{"compound": "cubic perovskite lead metastannate", "system": "at 2.5 GPa", "method": "GW (G0W0 from PBE)", "calculated smallest direct gap [eV]": 4.015, "experiment": "PbSnO3 (Fd-3m) at ambient pressure: band gap 2.8 eV (powder, UV-vis diffuse reflectance)"}
{"compound": "GeSn3O8", "space_group": "C2/m", "method": "PBEsol", "mean distance from the Sn site to its 6 nearest neighbours [Å]": 2.062}
{"compound": "LiAuTaCl6 (lithium gold tantalum chloride)", "space_group": "R3", "system": "-1% strain applied along the [1-100] axis", "method": "rev-vdW-DF2", "remark": "doubtful: the average over energy may be far from the value at the Fermi level itself, and can even change the other way", "density of states within about 0.2 eV of the Fermi level [states/eV per atom]": 0.627}
{"compound": "Pb2HfTiO6", "space_group": "Pmm2", "system": "+1.2% biaxial strain in the (100) plane", "method": "PBE", "lattice constant a [Å]": 4.027, "lattice constant b [Å]": 8.112, "lattice constant c [Å]": 4.348, "density [g/cm³]": 8.613, "mean distance to the nearest neighbour [Å]": 2.054, "shortest distance from O to its first shell of neighbours [Å]": 1.752}
{"compound": "In4GaP2As3", "space_group": "R3m", "system": "+1% biaxial strain in the (11-20) plane", "method": "PBEsol", "volume [Å³/atom]": 26.3}
{"compound": "ZrSe2", "space_group": "I-42d", "method": "GLLB-SC", "calculated smallest direct gap [eV]": 3.429, "experiment": "ZrSe2 (P-3m1): smallest direct gap 1.61 eV"}
{"compound": "ReO3-type tungsten trioxide", "system": "-0.75% (110) biaxial strain", "method": "rVV10", "calculated smallest direct gap [eV]": 1.630, "experiment": "unstrained WO3 (P21/c): smallest direct gap 3.5 eV (direct optical gap, photoelectrochemical)"}
{"compound": "ZnSnO3 (zinc metastannate)", "space_group": "C2/m", "method": "PBEsol", "lattice constant a [Å]": 12.87, "lattice constant b [Å]": 3.240, "lattice constant c [Å]": 6.065, "density [g/cm³]": 6.284, "mean distance to the nearest neighbour [Å]": 1.961, "β of the conventional cell [°]": 104.0}
{"compound": "CdAl2O4 (cadmium aluminate)", "space_group": "Cmcm", "method": "PBEsol", "formation energy [eV/atom]": -2.46, "experiment": "CdAl2O4 (Fd-3m): formation enthalpy -1917 kJ/mol (298 K, Kubaschewski's thermochemical tables)"}
{"compound": "ScGaN2 (scandium gallium nitride)", "space_group": "R-3m", "method": "PBE", "lattice constant a [Å]": 3.142, "lattice constant c [Å]": 14.95, "density [g/cm³]": 5.562, "mean distance to the nearest neighbour [Å]": 2.188}
{"compound": "InAl3N4 (indium aluminum nitride)", "space_group": "P3m1", "system": "(0001)-plane biaxial strain: -1.5%, cell clamped out of plane", "method": "MACE-MPA-0 (machine-learned potential)", "energy relative to the unstrained cell [meV/atom]": 7.140, "mean in-plane stress, positive in tension [GPa]": -6.574}
{"compound": "CdZnS2", "space_group": "P3m1", "method": "Stillinger-Weber (force field)", "lowest optical phonon at the zone centre (negative if imaginary) [cm⁻¹]": 98.32}
{"compound": "SnGe", "space_group": "P3m1", "system": "-1.2% biaxial strain in the (0001) plane", "method": "GFN1-xTB (tight binding)", "energy relative to the unstrained cell [meV/atom]": 2.211, "mean in-plane stress, positive in tension [GPa]": -1.079}
{"compound": "LaBiFe2O6 (lanthanum bismuth iron oxide)", "space_group": "R3", "system": "-1.5% (11-20) biaxial strain", "method": "PET-OMat-S+D3(BJ) (machine-learned potential)", "volume [Å³/atom]": 12.2}
{"compound": "Co2Cu intermetallic", "space_group": "I4/mmm", "method": "EAM (force field)", "elastic constant C11 [GPa]": 161.5, "elastic constant C12 [GPa]": 71.25, "elastic constant C13 [GPa]": 123.7, "elastic constant C33 [GPa]": 192.3, "elastic constant C44 [GPa]": -38.22}
{"compound": "ThRh2", "space_group": "P63/mmc", "system": "at 1.5 GPa", "method": "r2SCAN+SOC", "density of states within about 0.2 eV of the Fermi level [states/eV per atom]": 0.246}